Calculated properties

Calculations on the tantalum niobium phosphide TaNbP2 (No. 25) with DFT-r2SCAN yield a lattice parameter along the a axis of 3.330 angstrom, a b-axis length of 3.330 angstrom, a unit cell dimension c of 11.43 angstrom, a density of 8.802 g/cm³, a mean NN distance of 2.531 angstrom and a separation of the closest pair of atoms of 2.527 angstrom. Calculations on the tungsten molybdenum nitride WMoN2 (No. 156) with DFT (LDA) yield a lattice parameter along the a axis of 2.818 angstrom, a unit cell dimension c of 11.32 angstrom, a density of 13.13 g/cm³, a mean NN distance of 2.133 angstrom and a separation of the closest pair of atoms of 2.108 angstrom. Experimentally, H4FeO2Cl2 (C2/m) has a = 7.352, b = 8.561, c = 3.637 Å (298 K, X-ray powder diffraction, on the paper's own axes). Calculations on rokühnite (H4FeO2Cl2) with DFT-PBE (remark: doubtful) yield a lattice parameter along the a axis of 8.015 angstrom. With DFT-PBE, we obtain for Pd_Ni in platinum nickel silicide PtNiSi2 (No. 31) (-3.6% biaxial strain in the (010) plane (indexed on the ordered cell), 12.5% Pd doping) a lattice parameter along the a axis of 3.395 angstrom, a b-axis length of 5.676 angstrom, a unit cell dimension c of 5.627 angstrom, an average nearest-neighbor distance at the 10-coordinate dopant site of 2.649 angstrom and a volumetric strain based on volume per atom of 0.946 %. In experiments on SrS (Fm-3m), a = 6.02 Å and the density is 3.643 g/cm³. Calculations on rock salt strontium monosulfide (No. 225) with DFT-PBEsol yield a lattice parameter along the a axis of 5.977 angstrom, a density of 3.724 g/cm³, a mean NN distance of 2.988 angstrom and a mean separation ⟨d⟩ between sulfur and its 6 closest neighbors of 2.988 angstrom. With DFT-PBE, we obtain for Ge_Al in gallium aluminum arsenide Ga2AlAs3 (No. 119) (1 in every 5 substituted) a lattice parameter along the a axis of 4.087 angstrom, a unit cell dimension c of 17.36 angstrom, an average nearest-neighbor distance at the 4-coordinate dopant site of 2.531 angstrom and a volumetric strain based on volume per atom of 1.313 %. With PBE+D3(BJ), we obtain for W3MoSSe7 (P3m1) a lattice parameter along the a axis of 3.263 angstrom and a unit cell dimension c of 25.40 angstrom. Calculations on Sb substituting for Si in Ni3Si (P4/mmm) (under +2% of biaxial strain in the (001) plane, 25% Sb) with DFT-PBEsol yield a lattice parameter along the a axis of 3.530 angstrom, a unit cell dimension c of 3.507 angstrom, an average nearest-neighbor distance at the 12-coordinate dopant site of 2.549 angstrom and a volumetric strain based on volume per atom of 3.505 %. Calculations on GeSnSSe (R3m) with DFT-r2SCAN yield a lattice parameter along the a axis of 3.976 angstrom, a unit cell dimension c of 21.74 angstrom, a density of 5.061 g/cm³, a mean NN distance of 2.670 angstrom and a separation of the closest pair of atoms of 2.650 angstrom. With rev-vdW-DF2, we obtain for Fe_Mo (next to 6 Se) in MoSSe (No. 187) (1 in every 8 substituted) a lattice parameter along the a axis of 3.227 angstrom, a unit cell dimension c of 12.63 angstrom, an average nearest-neighbor distance at the 6-coordinate dopant site of 2.453 angstrom and a volumetric strain based on volume per atom of -0.699 %. With DFT-PBEsol, we obtain for CdHgS2 (Pmn21) a lattice parameter along the a axis of 4.148 angstrom, a b-axis length of 7.166 angstrom, a unit cell dimension c of 6.756 angstrom, a density of 6.236 g/cm³, a mean NN distance of 2.527 angstrom and a separation of the closest pair of atoms of 2.519 angstrom. Calculations on Ag_Pd in calcium palladium bromide CaPdBr6 (No. 148) (1 in every 4 substituted) with DFT-PBE yield a lattice parameter along the a axis of 6.716 angstrom, a unit cell dimension c of 18.65 angstrom, an average nearest-neighbor distance at the 6-coordinate dopant site of 2.645 angstrom and a volumetric strain based on volume per atom of 0.992 %. With DFT-PBEsol, we obtain for the sodium gallium sulfide NaGaS2 (No. 122) a lattice parameter along the a axis of 6.354 angstrom and a unit cell dimension c of 9.046 angstrom. Calculations on Hf substituting for Nb in Li2TaNbO6 (R-3) (1 in 4) with DFT-PBE yield a lattice parameter along the a axis of 5.224 angstrom, a unit cell dimension c of 13.94 angstrom, an average nearest-neighbor distance at the 6-coordinate dopant site of 2.072 angstrom and a volumetric strain based on volume per atom of 1.132 %. With DFT-r2SCAN, we obtain for Sb_Te in titanium ruthenium telluride TiRuTe (No. 216) (1 in every 8 substituted) a lattice parameter along the a axis of 6.109 angstrom, an average nearest-neighbor distance at the 4-coordinate dopant site of 2.660 angstrom and a volumetric strain based on volume per atom of 0.155 %. Calculations on In5As3Sb2 (Cm) with DFT-PBEsol yield a lattice parameter along the a axis of 7.677 angstrom, a b-axis length of 4.432 angstrom and a unit cell dimension c of 18.27 angstrom. As measured, AlP (F-43m) has a = 5.451 Å (sphalerite, 298 K). With DFT-PBEsol, we obtain for zinc blende aluminum monophosphide (No. 216) a lattice parameter along the a axis of 5.470 angstrom. Calculations on the cobalt nickel tin silicide CoNiSnSi (No. 99) with DFT (LDA) yield a lattice parameter along the a axis of 3.217 angstrom, a unit cell dimension c of 5.122 angstrom, a density of 8.282 g/cm³, a mean NN distance of 2.340 angstrom and a separation of the closest pair of atoms of 2.233 angstrom. Calculations on Si3Ge (No. 44) with DFT-r2SCAN yield a lattice parameter along the a axis of 3.867 angstrom, a b-axis length of 12.79 angstrom and a unit cell dimension c of 6.692 angstrom. As measured, AuGa (Pnma) has a = 6.267, b = 3.421, c = 6.397 Å (diffraction, on the paper's own axes). With DFT-PBE, we obtain for AuGa (Pnma) a lattice parameter along the a axis of 6.181 angstrom, a b-axis length of 3.715 angstrom, a unit cell dimension c of 6.455 angstrom, a density of 11.95 g/cm³, a mean NN distance of 2.649 angstrom and a separation of the closest pair of atoms of 2.649 angstrom. With DFT-r2SCAN, we obtain for C_P in sodium mercury phosphide Na4HgP2 (No. 166) (1 in every 8 substituted) a lattice parameter along the a axis of 4.931 angstrom, a unit cell dimension c of 25.21 angstrom, a d_avg (doped site to nearest atom) of 2.077 angstrom and a volumetric strain based on volume per atom of -3.177 %. Calculations on Bi substituting for Te in MgTe (F-43m) (1 in 16) with DFT-PBE yield a lattice parameter along the a axis of 6.525 angstrom, an average nearest-neighbor distance at the 4-coordinate dopant site of 2.890 angstrom and a volumetric strain based on volume per atom of 0.782 %. Calculations on TaMoCN (No. 156) with DFT-PBE yield a lattice parameter along the a axis of 2.933 angstrom, a unit cell dimension c of 5.784 angstrom, a density of 11.67 g/cm³, a mean NN distance of 2.199 angstrom and a separation of the closest pair of atoms of 2.182 angstrom. With DFT-PBE, we obtain for H_O in cobalt nickel oxide CoNiO2 (No. 166) (1 in every 14 substituted) a lattice parameter along the a axis of 2.906 angstrom, a unit cell dimension c of 14.93 angstrom, an average nearest-neighbor distance at the 6-coordinate dopant site of 1.951 angstrom and a volumetric strain based on volume per atom of -1.818 %. Calculations on the Ti-Mo-Al compound TiMoAl6 (No. 2) with DFT-PBE yield a lattice parameter along the a axis of 3.803 angstrom, a b-axis length of 5.027 angstrom, a unit cell dimension c of 7.400 angstrom, a density of 4.103 g/cm³, a mean NN distance of 2.696 angstrom and a mean separation ⟨d⟩ between titanium and its 12 closest neighbors of 2.800 angstrom. When AlAs (F-43m) is measured, a = 5.66 Å (298 K) and the density is 3.7 g/cm³. Calculations on zinc blende aluminium arsenide with DFT-r2SCAN yield a lattice parameter along the a axis of 5.677 angstrom, a density of 3.700 g/cm³, a mean NN distance of 2.458 angstrom and a mean separation ⟨d⟩ between aluminum and its 4 closest neighbors of 2.458 angstrom. With DFT-PBEsol, we obtain for magnesium metastannate (No. 155) a lattice parameter along the a axis of 5.256 angstrom and a unit cell dimension c of 14.19 angstrom. Calculations on S substituting for N in Nb2CN (Imm2) (1 in 8) with DFT-r2SCAN yield a lattice parameter along the a axis of 3.029 angstrom, a b-axis length of 5.783 angstrom, a unit cell dimension c of 5.244 angstrom, an average nearest-neighbor distance at the 6-coordinate dopant site of 2.386 angstrom and a volumetric strain based on volume per atom of 2.723 %. With DFT-PBE, we obtain for a two-dimensional structure of niobium molybdenum selenide NbMoSe4 a lattice parameter along the a axis of 3.406 angstrom, a b-axis length of 5.905 angstrom, a mean NN distance of 2.564 angstrom, an out-of-plane distance between the outermost atoms of 3.372 angstrom and a mean separation ⟨d⟩ between niobium and its 6 closest neighbors of 2.596 angstrom. With DFT-PBEsol, we obtain for the zirconium molybdenum carbide Zr3MoC4 (No. 12) a lattice parameter along the a axis of 10.72 angstrom, a b-axis length of 3.229 angstrom, a unit cell dimension c of 5.586 angstrom, a density of 7.284 g/cm³, a mean NN distance of 2.247 angstrom and a conventional unit cell angle β of 100.0 °. With DFT-r2SCAN, we obtain for vanadium at the Hf position (next to 1 C and 2 N) in Hf4CN (No. 65) (25% V-doped) a lattice parameter along the a axis of 7.101 angstrom, a b-axis length of 7.615 angstrom, a unit cell dimension c of 3.205 angstrom, an average nearest-neighbor distance at the 3-coordinate dopant site of 2.050 angstrom and a volumetric strain based on volume per atom of -8.145 %. Calculations on Ga substituting for Si in GeSiN2O (Cm) (25% Ga) with DFT-PBE yield a lattice parameter along the a axis of 5.734 angstrom, a b-axis length of 9.349 angstrom, a unit cell dimension c of 5.109 angstrom, an average nearest-neighbor distance at the 4-coordinate dopant site of 1.892 angstrom and a volumetric strain based on volume per atom of 4.595 %.